Within r2SCAN meta-GGA, KMgH₉C₂O₁₀ (space group P1̄) is found to have an E_form of -1.4 eV atom⁻¹.
Within r2SCAN meta-GGA, ThAgPO (space group P4/nmm) is found to have an E_form of -2.1 eV atom⁻¹.
Zn₃TeS₂ (space group Cc) was studied in r2SCAN meta-GGA, where its E_form equals -0.8 eV atom⁻¹.
Na6WP4 (space group P63mc) was studied in r2SCAN meta-GGA, where its E_form equals -0.6 eV atom⁻¹.
Within r2SCAN meta-GGA, Na₂PdC₂ (space group P3̄m1) is found to have an E_form of 0.0 eV atom⁻¹.
ThAl₄C₄ (space group I4/m) was studied in r2SCAN meta-GGA, where its E_form equals -0.3 eV atom⁻¹.
In experiments on NiP3 (Im-3), the formation enthalpy is -157.8 kJ/mol (298 K, relative to white phosphorus). skutterudite-type nickel triphosphide was studied in r2SCAN meta-GGA, where its E_form equals -0.3 eV atom⁻¹.
Within r2SCAN meta-GGA, Ag2HgSiSe2S2 (space group C2) is found to have an E_form of -0.4 eV atom⁻¹.
Within r2SCAN meta-GGA, Ba₃Tm₂O₅Cl₂ (space group I4/mmm) is found to have an E_form of -3.4 eV atom⁻¹.
bismuth copper oxysulfide (space group P4/nmm) was studied in r2SCAN meta-GGA, where its E_form equals -0.8 eV atom⁻¹.
ScInO₃ (space group Pnma) was studied in r2SCAN meta-GGA, where its E_form equals -2.7 eV atom⁻¹.
BaV₂F₁₂ (space group C2) was studied in r2SCAN+rVV10, where its E_form equals -3.3 eV atom⁻¹.
Sr3Hf2O7 (space group Ccce) was studied in r2SCAN meta-GGA, where its E_form equals -3.5 eV atom⁻¹.
Ba₆SnNb₄O₁₈ (space group R3̄m) was studied in r2SCAN meta-GGA, where its E_form equals -3.1 eV atom⁻¹.
MgPdPt₂O₆ (space group Cmmm) was studied in r2SCAN meta-GGA, where its E_form equals -1.1 eV atom⁻¹.
Within r2SCAN meta-GGA, IrSbP (space group P2₁/c) is found to have an E_form of -0.6 eV atom⁻¹.
Within r2SCAN+rVV10, YGaI (space group P3̄m1) is found to have an E_form of -1.2 eV atom⁻¹.
Sr₃SmRhO₆ (space group R3̄c) was studied in r2SCAN meta-GGA, where its E_form equals -2.8 eV atom⁻¹.
Within r2SCAN+rVV10, SiSeS (space group Ima2) is found to have an E_form of -0.6 eV atom⁻¹.
Within r2SCAN meta-GGA, CaC6 (space group R-3m) is found to have an E_form of -0.1 eV atom⁻¹.
When MgCl2·2H2O (C2/m) is measured, the formation enthalpy is -1280 kJ/mol for MgH4(ClO)2 (298.15 K, solution calorimetry). MgCl₂·2H₂O (space group C2/m) was studied in r2SCAN+rVV10, where its E_form equals -1.5 eV atom⁻¹.
Within r2SCAN meta-GGA, Ba2LaO3 (space group Immm) is found to have an E_form of -2.9 eV atom⁻¹.
MgMn₅O₈ (space group I4̄m2) was studied in r2SCAN+U, where its E_form equals -2.2 eV atom⁻¹.
Lu₂O₂(O₂) (space group C2/m) was studied in r2SCAN meta-GGA, where its E_form equals -3.2 eV atom⁻¹.